A Pt atom occupying an Ag lattice site in Ga₂AgHf (P4/mmm, No. 123) (12.5% Pt-doped) was studied in GGA-PBE, where its lattice parameter a equals 4.196 Å, its c lattice constant equals 3.976 Å, its average distance from the dopant site to its 12 nearest neighbors equals 2.881 Å and its per-atom volume change ΔV/V_0 equals -0.519 %. S-Al₂CuMg was studied in GGA-PBEsol, where its lattice parameter a equals 3.955 Å, its unit cell dimension b equals 9.220 Å, its c lattice constant equals 7.106 Å, its calculated density equals 3.635 g/cm³, its avg. NN distance r_NN equals 2.528 Å and its shortest nearest-neighbor distance equals 2.494 Å. In the lab, it shows a = 4.012, b = 9.265, c = 7.124 Å (diffraction, on the paper's own axes). Within r²SCAN+D3(BJ), SiSe2 (C2/c) is found to have a lattice parameter a of 11.29 Å, a unit cell dimension b of 5.949 Å and a c lattice constant of 5.840 Å. Si2CGe (P3m1) was studied in GGA-PBEsol, where its lattice parameter a equals 3.435 Å, its c lattice constant equals 11.84 Å, its calculated density equals 3.865 g/cm³, its avg. NN distance r_NN equals 2.062 Å and its shortest nearest-neighbor distance equals 1.893 Å. Within GGA-PBE, a Ge atom occupying an As lattice site in ordered GaP₀.₇₅As₀.₂₅ (P3m1, No. 156) (substitution level 1/4) is found to have a lattice parameter a of 3.913 Å, a c lattice constant of 13.00 Å, an average distance from the dopant site to its 4 nearest neighbors of 2.442 Å and a per-atom volume change ΔV/V_0 of 0.014 %. A Ti atom occupying an In lattice site in α-copper indium diselenide (substitution level 1/8) was studied in GGA-PBEsol, where its lattice parameter a equals 5.749 Å, its c lattice constant equals 11.56 Å, its average distance from the dopant site to its 4 nearest neighbors equals 2.469 Å and its per-atom volume change ΔV/V_0 equals -1.028 %. Within r²SCAN, a Bi atom occupying a Te lattice site (site 3 of 3) in ordered Sn₀.₂Ge₀.₈Te (Cm, No. 8) (10% Bi-doped) is found to have a lattice parameter a of 7.244 Å, a unit cell dimension b of 21.20 Å, a c lattice constant of 4.520 Å, an average distance from the dopant site to its 6 nearest neighbors of 3.097 Å and a per-atom volume change ΔV/V_0 of 0.951 %. A two-dimensional crystal of ordered Sn₀.₇₅Si₀.₂₅S₂ was studied in GGA-PBEsol, where its lattice parameter a equals 6.148 Å, its unit cell dimension b equals 7.111 Å and its vertical distance between the top and bottom atoms equals 2.980 Å. Within r²SCAN, a Cl atom occupying a C lattice site in Hf₂CN (P1̄, No. 2) (substitution level 1/8) is found to have a lattice parameter a of 3.271 Å, a unit cell dimension b of 5.658 Å, a c lattice constant of 5.663 Å, an average distance from the dopant site to its 6 nearest neighbors of 2.532 Å and a per-atom volume change ΔV/V_0 of 2.547 %. Within GGA-PBEsol, an In atom occupying an Al lattice site (4-fold site) in Al₄Sr (I4/mmm, No. 139) (substitution level 1/20) is found to have a lattice parameter a of 4.440 Å, a c lattice constant of 11.21 Å, an average distance from the dopant site to its 4 nearest neighbors of 2.749 Å and a per-atom volume change ΔV/V_0 of 1.378 %. Fe₂Sr₃O₅ (Immm, No. 71) was studied in GGA-PBEsol, where its lattice parameter a equals 3.547 Å, its unit cell dimension b equals 3.785 Å, its c lattice constant equals 20.02 Å, its calculated density equals 5.616 g/cm³, its avg. NN distance r_NN equals 2.088 Å and its shortest nearest-neighbor distance equals 1.888 Å. Experimentally, it has a = 3.517, b = 3.954, c = 20.917 Å (synchrotron powder X-ray diffraction, on the paper's own axes). Within GGA-PBEsol, TiB (titanium monoboride) (Pnma, No. 62) is found to have a lattice parameter a of 6.058 Å, a unit cell dimension b of 3.034 Å, a c lattice constant of 4.527 Å, a calculated density of 4.684 g/cm³, an avg. NN distance r_NN of 2.069 Å and a shortest nearest-neighbor distance of 1.805 Å. Experiment gives it a = 6.14, c = 4.57 Å (polycrystal, Debye-Scherrer X-ray powder diffraction, on the paper's own axes) and a density of 4.5 g/cm³. Within GGA-PBEsol, an In atom occupying a Zr lattice site in ordered Hf₀.₅Zr₀.₅S₂ (P2₁/m, No. 11) (substitution level 1/4) is found to have a lattice parameter a of 6.548 Å, a unit cell dimension b of 3.756 Å, a c lattice constant of 10.06 Å, an average distance from the dopant site to its 7 nearest neighbors of 2.662 Å and a per-atom volume change ΔV/V_0 of 1.138 %. InNaSeTe (C2/m, No. 12) was studied in GGA-PBEsol, where its lattice parameter a equals 11.03 Å, its unit cell dimension b equals 6.982 Å, its c lattice constant equals 7.930 Å, its calculated density equals 5.177 g/cm³, its avg. NN distance r_NN equals 2.848 Å and its lattice parameter β (conventional cell) equals 133.6 deg. Within GGA-PBE, PbGe (F4̄3m, No. 216) is found to have a lattice parameter a of 6.429 Å, a calculated density of 6.995 g/cm³, an avg. NN distance r_NN of 2.784 Å and a shortest nearest-neighbor distance of 2.784 Å. NaNbO3 (R3c) was studied in GGA-PBEsol, where its lattice parameter a equals 5.489 Å, its c lattice constant equals 13.70 Å, its calculated density equals 4.566 g/cm³, its avg. NN distance r_NN equals 1.998 Å and its avg. distance from Na to its 6 NNs equals 2.479 Å. In the lab, it shows a = 5.481, c = 13.685 Å (12 K, neutron powder diffraction). In the lab, NaNbO3 (orthorhombic, Pbcm) shows a density of 4.55 g/cm³. Within GGA-PBE, In (indium) (Im3̄m, No. 229) is found to have a lattice parameter a of 3.818 Å, a calculated density of 6.849 g/cm³, an avg. NN distance r_NN of 3.307 Å and an avg. distance from In to its 8 NNs of 3.307 Å. In experiments on In (distorted ccp, I4/mmm), the density is 7.31 g/cm³. A vanadium atom occupying a Hf lattice site in ordered Hf₀.₅Zr₀.₅SSe (P3̄m1, No. 164) (substitution level 1/4) was studied in r²SCAN+D3(BJ), where its lattice parameter a equals 3.663 Å, its c lattice constant equals 11.96 Å, its average distance from the dopant site to its 6 nearest neighbors equals 2.458 Å and its per-atom volume change ΔV/V_0 equals -2.935 %. Bi substituting for Te in Ga4TeSe2S (P3m1) (1 in 4) was studied in PBE+D3(BJ), where its lattice parameter a equals 3.794 Å, its c lattice constant equals 16.08 Å, its average distance from the dopant site to its 3 nearest neighbors equals 2.730 Å and its per-atom volume change ΔV/V_0 equals -0.206 %. Ca₄P₂O (Fmmm, No. 69) (+1.5% biaxial strain in the (110) plane, indexed on the ordered cell) was studied in LDA, where its lattice parameter a equals 6.161 Å, its unit cell dimension b equals 6.330 Å and its c lattice constant equals 14.95 Å. Within GGA-PBE, LiGeNbO₅ (Pnma, No. 62) is found to have a lattice parameter a of 7.860 Å, a unit cell dimension b of 6.770 Å and a c lattice constant of 7.606 Å. Experiment gives it a = 7.738, b = 6.706, c = 7.512 Å (diffraction, on the paper's own axes). A Li atom occupying a Zn lattice site in ZnTe (zinc telluride) (F4̄3m, No. 216) (substitution level 1/16) was studied in GGA-PBE, where its lattice parameter a equals 6.177 Å, its average distance from the dopant site to its 4 nearest neighbors equals 2.689 Å and its per-atom volume change ΔV/V_0 equals -0.125 %. Cd₂P₂O₇ (cadmium pyrophosphate) (C2/m, No. 12) was studied in GGA-PBE, where its lattice parameter a equals 6.919 Å, its unit cell dimension b equals 9.045 Å and its c lattice constant equals 4.667 Å. Within r²SCAN, Ti₂ZrBa₃O₉ (Amm2, No. 38) is found to have a lattice parameter a of 12.06 Å, a unit cell dimension b of 5.834 Å and a c lattice constant of 5.871 Å.